DFT results

DFT (PBEsol) run on Ga4N3P (R3m, #160), (11-20) slab, d_slab = 6.7 Å finished: surface energy σ = 0.96 J m⁻²
hybrid DFT (HSE06) run on Sc3Zn4Al2 (C2/m), (110) surface, 7.7 Å film finished: E_vac − EF = 4.12 eV
DFT (PBEsol) run on barium strontium lanthanum oxide (Ba3SrLa2O6) (C2, #5) finished: average DOS within approximately ±0.4 eV of the Fermi level = 0.262 states/eV per atom, E_mix (ref. Ba2LaO3 and Sr2LaO3, both Immm) = 5.523 meV per atom
r2SCAN+SOC run on intermetallic Ir4Rh (I4/m, #87), (110) slab, d_slab = 4.3 Å finished: average DOS within approximately ±0.2 eV of the Fermi level = 1.665 states/eV per atom
hybrid DFT (HSE06) run on intermetallic Fe4CoAl, film, in (110) orientation,, approximately 8 Å thick, with Sn on the outermost Al sites finished: magnetic moment per atom = 2.17 μB per atom
DFT (r2SCAN) run on intermetallic PdNiAuIn2 (P3m1, #156), (11-20) slab, d_slab = 4.4 Å finished: E_vac − EF = 4.39 eV
AM05 run on intermetallic LaPdCuSn2 (P2_1/m, #11), (010) slab, d_slab = 8.9 Å finished: average DOS within approximately ±0.2 eV of the Fermi level = 0.651 states/eV per atom
DFT (PBEsol) run on intermetallic Ca3Mg7In4 (P-1, #2), Y_Ca defect (18-fold site), 1-in-6 replacement finished: average DOS within approximately ±0.4 eV of the Fermi level = 0.470 states/eV per atom
BLYP run on NiAg2Cu3Ir (Cm) finished: theoretical band gap = 0.00 eV
hybrid DFT (HSE06) run on Ga2AlB2P5 (Cm) finished: lattice constant a = 12.00 Å, b-axis lattice constant = 3.556 Å, c lattice constant = 8.815 Å, crystallographic density Dx = 3.460 g/cm3, average nearest-neighbor distance = 2.090 Å, ∠(a, c) of the conventional cell = 118.9 degrees
DFT (PBEsol) run on Si7C4Ge3 (P1, #1) finished: lattice constant a = 3.282 Å, b-axis lattice constant = 4.822 Å, c lattice constant = 12.67 Å
r2SCAN+SOC run on CsIF6 (R-3, #148) (remark: doubtful: it includes the strain energy of another functional's geometry) finished: enthalpy of formation = -2.06 eV per atom
DFT (PBEsol) run on strontium gold phosphide (SrAuP) (P6_3/mmc, #194), (11-20) slab, d_slab = 4.3 Å finished: surface energy σ = 0.92 J m⁻²
hybrid DFT (HSE06) run on titanium vanadium nitride (Ti3VN4) (Cmmm, #65) finished: theoretical band gap = 0.00 eV
DSH run on ilmenite LiNbO3 finished: theoretical largest energy gap near the Fermi level = 6.804 eV, theoretical HOMO-LUMO gap = 6.804 eV [experiment: LiNbO3 (R3c): band gap = 3.95 eV (optical absorption)]
DFT (LDA) run on intermetallic Mg5ZnGa4 (P4/mmm, #123), (110) slab, d_slab = 9.3 Å (remark: doubtful: the cells may differ in a second way, such as a distortion that only some of them made, so their differences needn't come from the stated change) finished: E_vac − EF = 4.01 eV
rev-vdW-DF2 run on Pt2S3Se (C2/m, #12) finished: enthalpy of formation = -0.43 eV per atom
optB86b-vdW run on intermetallic Ta3Mo (I4/mmm, #139), (100) slab, d_slab = 11.5 Å finished: E_vac − EF = 4.85 eV
HISS run on zirconium zinc nitride (Zr2ZnN) (Cmcm, #63), (001) slab, d_slab = 6.6 Å finished: theoretical band gap = 0.00 eV
PET-MAD-S 1.6 (machine-learned potential) run on intermetallic Ba2SrAg (R3m, #160) finished: mean atomic volume = 52.3 Å³ per atom
DFT (PBEsol) run on sodium lithium rhodium hydride (Na2LiRhH6) (Fm-3m, #225), Mg_Li defect, 1-in-4 replacement (remark: doubtful) finished: substitutional energy = 1.20 eV
GW (G0W0 from r2SCAN) run on Cd4S3Se (P-4m2, #115), neutral V_S defect (site 2 of 2), cell size N_atoms = 32 finished: theoretical largest energy gap near the Fermi level = 2.122 eV, theoretical HOMO-LUMO gap = 2.122 eV
DFT (r2SCAN) run on Cs2ScCoBr6 (P-3m1), neutral Br vacancy, 30-atom cell, from the pure elements finished: E_form = 3.68 eV
hybrid DFT (HSE06) run on CaLaPt4In2 (P-6m2), (11-20) surface, 6.9 Å film (remark: doubtful) finished: average DOS within approximately ±0.2 eV of the Fermi level = 0.264 states/eV per atom